Calculated properties

CdZn$_{2}$Se$_{3}$ (#156) by SevenNet-l3i5 (machine-learned potential) → mean atomic volume 25.7 Å³ per atom
Ge3Si3N8 (P-6) by DFT-PBEsol → mean atomic volume 11.4 Å³ per atom
K$_{2}$NaCr$_{3}$F$_{12}$ (#166) by PBE+U → mean atomic volume 16.1 Å³ per atom
wurtzite CdO (#186) by DFT-PBE → mean atomic volume 16.8 Å³ per atom; vs lab value: CdO (Fm-3m): volume 12.94 Å³/atom (diffraction)
TiO$_{2}$ (#154) by DFT-PBEsol → mean atomic volume 19.7 Å³ per atom; vs lab value: TiO2 (P42/mnm): volume 10.40 Å³/atom (diffraction)
24R-SiC (R3m), -0.5% biaxial strain in the (0001) plane by Vashishta (force field) → mean atomic volume 10.3 Å³ per atom; vs lab value: unstrained SiC (24-layer polytype, R3m): volume 10.37 Å³/atom (diffraction)
In$_{3}$AlP$_{2}$As$_{2}$ (#25) by PET-OMat-S (machine-learned potential) → mean atomic volume 26.4 Å³ per atom
β-tridymite SiO$_{2}$ by CHGNet 0.3.0 (machine-learned potential) → mean atomic volume 17.3 Å³ per atom; vs lab value: volume 15.23 Å³/atom (diffraction)
ZnTe (#181), biaxial ε$_{∥}$ = +1.5%, (0001) plane by bond-order (force field) (remark: doubtful: it relaxed to a cell whose proportions differ from the given one's by over 8%) → mean atomic volume 25.0 Å³ per atom; vs lab value: unstrained ZnTe (F-43m): volume 28.22 Å³/atom (diffraction)
FePtNi6 (Pmm2), +2% biaxial strain in the (010) plane by DFT-PBEsol → mean atomic volume 11.4 Å³ per atom
Mn$_{3}$AgZn$_{2}$ (#65) by DFT-r2SCAN → mean atomic volume 15.1 Å³ per atom
SbSI (#62) by SevenNet-0+D3(BJ) (machine-learned potential) → mean atomic volume 28.9 Å³ per atom; vs lab value: volume 29.49 Å³/atom (diffraction)
InGa$_{3}$Sb$_{4}$ (#38) by PBE+D3 → mean atomic volume 31.3 Å³ per atom
MgCdS2 (R-3m), -1.6% uniaxial strain along [11-20] by SevenNet-l3i5 (machine-learned potential) → mean atomic volume 19.4 Å³ per atom
Cd$_{5}$S$_{3}$Se$_{2}$ (#160), biaxial ε$_{∥}$ = +1%, (0001) plane by DFT (LDA) → mean atomic volume 25.9 Å³ per atom
ZrTiSe$_{4}$ (#119), biaxial ε$_{∥}$ = +3%, (001) plane by GFN1-xTB (tight binding) → mean atomic volume 24.2 Å³ per atom; vs lab value: unstrained ZrTiSe4 (P2/m): volume 23.13 Å³/atom (diffraction)
Mg6AuPd (P4/mmm) by PET-OMat-S (machine-learned potential) → mean atomic volume 19.0 Å³ per atom
WC-type VN, uniaxially strained by +1% along [1$\bar{1}$00] by DFT (LDA) → mean atomic volume 8.2 Å³ per atom; vs lab value: unstrained VN (Fm-3m): volume 8.77 Å³/atom (diffraction)
Mg$_{2}$ZrTiO$_{6}$ (#107) by SevenNet-l3i5 (machine-learned potential) → mean atomic volume 14.1 Å³ per atom
sudburyite (PdSb) (#194) by SCAN → mean atomic volume 20.3 Å³ per atom; vs lab value: volume 20.10 Å³/atom (diffraction)
K$_{2}$AgCoF$_{6}$ (#225), biaxial ε$_{∥}$ = -0.5%, (001) plane by DFT-PBE → mean atomic volume 15.6 Å³ per atom
MnNbBi$_{2}$ (#164) by PET-OMat-S (machine-learned potential) → mean atomic volume 23.9 Å³ per atom
rutile MgF$_{2}$ (#136), biaxial ε$_{∥}$ = +1.6%, (001) plane by DFT-PBE → mean atomic volume 11.5 Å³ per atom; vs lab value: unstrained MgF2 (P42/mnm): volume 10.73 Å³/atom (diffraction)
ReRhPdSn (#216), under 15 GPa by DFT-PBE → mean atomic volume 15.2 Å³ per atom
L12 Fe$_{3}$Pt (#221), biaxial ε$_{∥}$ = -1%, (001) plane by DFT-PBE → mean atomic volume 13.0 Å³ per atom; vs lab value: unstrained Fe3Pt (Pm-3m): volume 12.97 Å³/atom (diffraction)
TiSi2GeO8 (P-1), at 16 GPa by PET-OMAD-S (machine-learned potential) → mean atomic volume 8.3 Å³ per atom
BAl$_{2}$N$_{3}$ (#156), under 6 GPa by WC → mean atomic volume 8.8 Å³ per atom
TaNbCo6 (P4/mmm), +1.6% uniaxial strain along [001] by MACE-MPA-0 (machine-learned potential) → mean atomic volume 12.2 Å³ per atom
NaCrSe$_{2}$ (#166), biaxial ε$_{∥}$ = +3%, (0001) plane by MACE-MPA-0 (machine-learned potential) → mean atomic volume 22.1 Å³ per atom; vs lab value: unstrained NaCrSe2 (R-3m): volume 20.50 Å³/atom (300 K, diffraction)
In$_{3}$AlN$_{4}$ (#25) by GFN1-xTB (tight binding) → mean atomic volume 16.0 Å³ per atom
Sb$_{2}$Te$_{3}$ (#166), biaxial ε$_{∥}$ = +2%, (0001) plane by r²SCAN+D3(BJ) → mean atomic volume 33.2 Å³ per atom; vs lab value: unstrained Sb2Te3 (R-3m): volume 31.24 Å³/atom (diffraction)
AgCuCl$_{2}$ (#156), biaxial ε$_{∥}$ = +2.4%, (0001) plane by DFT (LDA) → mean atomic volume 20.6 Å³ per atom